crystal & space group & case & functional & result & lab value \\
\hline
Cs2ScGaCl6 & Fm-3m & - & HSE06 & calculated E_gap 3.82 eV & - \\
AgBiHgBr₆ & R3 & - & r2SCAN+rVV10 & magnetization M 0.00 μB per atom & - \\
AgCl & F-43m & - & r2SCAN+rVV10 & mean atomic volume 26.2 Å3/atom & AgCl (Fm-3m): volume 21.33 Å³/atom (diffraction) \\
silver plumbite (Ag₂PbO₂) & C2/c & - & HSE06 & calculated minimum direct band gap 2.65 eV & - \\
LiCl₃ & C2/m & - & DD-r2SCANH & difference between the lowest direct and fundamental band gaps (E_dir − Eg) in DD-r2SCANH 0.13 eV & - \\
LaRhSi₃ & I4mm & - & r2SCAN, quasi-harmonic to first order & average linear CTE at room temperature (r2SCAN) 9.6 ppm/K; linear thermal expansivity α averaged from 300 K to 1000 K using the r2SCAN meta-GGA 10.4 ppm/K; average Grüneisen parameter at room temperature (r2SCAN) 1.65; isochoric temperature derivative of pressure at room temperature from r2SCAN 3.45 MPa/K & - \\
NiP₈ & I4̄ & - & r²SCAN & formation energy -0.06 eV atom⁻¹ & - \\
D022 TaPd₃ & I4/mmm & - & anisotropic Eliashberg theory in r2SCAN & r2SCAN superconducting critical temperature from the anisotropic Eliashberg equations 0.0 K & - \\
PbGeS₃ & P2₁ & - & at 0 K, r2SCAN+rVV10 & maximum clamped Pockels coefficient r^S 10.13 pm/V; maximum clamped electro-optic figure of merit n³r 178.3 pm/V; maximum clamped EO figure of merit n³r/εr (εr in the field direction) 10.40 pm/V & - \\
Be₂B₂C & R3̄m & - & r²SCAN & mean atomic volume 6.6 Å3/atom & - \\
RbKSn₄ & Cm & compare: mixture & LDA & V0 (LDA) 31.89 Å3/atom; LDA formation energy -0.246 eV atom⁻¹ & - \\
AlOs(CN)₅ & Imm2 & - & r2SCAN, of the electrons alone, at long wavelengths & n_max − n_min 0.066; refractive index n 1.721 & - \\